Calculations on a (100) slab of tetragonal BaCdPF (P4/nmm) (film thickness 8.6 Å) with BLYP yield an electron affinity (EA) of 1.82 eV.
With PBEsol+D3(BJ), we obtain for a (100) slab of orthorhombic ordered Hg₀.₅Zn₀.₅F₂ (Cmmm) (film thickness 3.5 Å) an electron affinity (EA) of 5.71 eV.
With PBE+D3(BJ), we obtain for a sheet of rhombohedral bismuth telluride (R3̄m) (N = 2 layers) an electron affinity (EA) of 4.41 eV. Experimentally, Bi2Te3 (R-3m) has an electron affinity of 5.2 eV.
With PBEsol, we obtain for the (001) surface of rock-salt LiCl (Fm-3m) (10.3 Å film) an electron affinity (EA) of 1.15 eV.
Calculations on a (100) slab of monoclinic scandium oxide (C2/m) (film thickness 11.3 Å) with PBEsol yield an electron affinity (EA) of 2.80 eV.
With r2SCAN, we obtain for the (100) surface of Ga3Al2AsSb4 (Imm2) (4.3 Å film) an electron affinity (EA) of 4.09 eV.
Calculations on the (110) surface of chalcopyrite ZnSnAs2 (I-42d) (4.1 Å film) with r2SCAN yield an electron affinity (EA) of 4.20 eV.
With PBE, we obtain for the (101) surface of beta-Cu2HgI4 (I-42m) (5.6 Å film) an electron affinity (EA) of 4.10 eV.
With r2SCAN, we obtain for a (101̄1) slab of ilmenite-type sodium niobate (film thickness 4.5 Å) an electron affinity (EA) of 2.49 eV.
With r²SCAN+D4+SOC, we obtain for a (11-20) film of zinc selenide (thickness: approx. 8 Å) an electron affinity (EA) of 3.59 eV.
With PBE+SOC, we obtain for a sheet of 2H-tungsten ditelluride (P6₃/mmc) (N = 4 layers) an electron affinity (EA) of 3.73 eV.
With r2SCAN, we obtain for a (100) slab of tetragonal BiCuSeO (P4/nmm) (film thickness 3.9 Å) an electron affinity (EA) of 3.30 eV.
Calculations on the (11-20) surface of GeSi3 (R3m) (11.6 Å film, hydrogen-capped) with r2SCAN yield an electron affinity (EA) of 3.54 eV.
With rev-vdW-DF2, we obtain for a (001) slab of karrooite (magnesium dititanate) (Cmcm) (film thickness 15.2 Å) an electron affinity (EA) of 4.29 eV.
With HSE06@PBE, we obtain for the (010) surface of CdHgZnS3 (Cm) (6.1 Å film) an electron affinity (EA) of 4.07 eV.
Calculations on a sheet of rhombohedral indium monoselenide (R3m) (1 layer thick) with r²SCAN+rVV10 yield an electron affinity (EA) of 4.23 eV. When InSe (layered, R3m) is measured, the electron affinity is 4.45 eV (few layers).
Calculations on the (100) surface of InGa2P2As (Imm2) (4.0 Å film) with HSE06@PBE yield an electron affinity (EA) of 3.34 eV.
With MS2, we obtain for a (100) slab of orthorhombic HfSnO₄ (Cmmm) (film thickness 16.9 Å) an electron affinity (EA) of 5.81 eV.
With LDA, we obtain for a sheet of rhombohedral InSbTe₃ (R3m) (1 layer thick) (remark: doubtful) an electron affinity (EA) of 4.84 eV.
Calculations on the (10-10) surface of wurtzite GaAs (P63mc) (13.9 Å film) with PBE yield an electron affinity (EA) of 4.01 eV. Experiment gives GaAs (cubic, F-43m) an electron affinity of 4.07 eV.
With PBEsol, we obtain for the (001) surface of orthorhombic CaTiO3 (Pnma) (10.7 Å film) an electron affinity (EA) of 3.43 eV.
Calculations on a (001) slab of monoclinic ordered Si₀.₅Ge₀.₅ (C2/c) (9.6 Å thick hydrogen-passivated film) with r²SCAN+rVV10 yield an electron affinity (EA) of 3.83 eV.
With PBE+D3(BJ), we obtain for a (112̄0) slab of rhombohedral ordered AlP₀.₇₅As₀.₂₅ (R3m) (film thickness 9.8 Å) an electron affinity (EA) of 4.62 eV.
Calculations on a (110) slab of cubic potassium hexafluorosilicate (Fm3̄m) (film thickness 11.4 Å) with PBE yield an electron affinity (EA) of 1.37 eV.
With rev-vdW-DF2, we obtain for a sheet of hexagonal molybdenum ditelluride (N = 3 layers) an electron affinity (EA) of 4.16 eV. In the lab, MoTe2 (P63/mmc) shows an electron affinity of 4.14 eV (film, 5.6 nm, UPS valence edge combined with the Tauc gap).
Calculations on a (001) slab of titanium dioxide-II (film thickness 7.3 Å) with PBEsol yield an electron affinity (EA) of 4.48 eV. When TiO2 (rutile, P42/mnm) is measured, the electron affinity is 4 eV (single crystal, vacuum-reduced n-type, derived using Au work function 4.9 eV, Au Schottky barrier height).
Calculations on a sheet of ordered Sn₀.₅Ge₀.₅CrTe₃ with PBE (remark: doubtful) yield an electron affinity (EA) of 4.69 eV.
Calculations on the (11-20) surface of MgHgZnTe3 (P3m1) (6.7 Å film) with HSE06 yield an electron affinity (EA) of 3.42 eV.
Calculations on a (001) slab of rock-salt scandium nitride (Fm3̄m) (film thickness 6.7 Å) with PBEsol yield an electron affinity (EA) of 3.47 eV.
With r²SCAN+D3(BJ), we obtain for the (11-20) surface of wurtzite MgSe (P63mc) (8.4 Å film) an electron affinity (EA) of 3.04 eV.
With HSE06@PBE, we obtain for a sheet of Sn2SSe (P21/m) (1 layer) an electron affinity (EA) of 3.13 eV.
With PBEsol, we obtain for the (010) surface of MgSiAs2 (Pna21) (12.6 Å film) an electron affinity (EA) of 4.02 eV.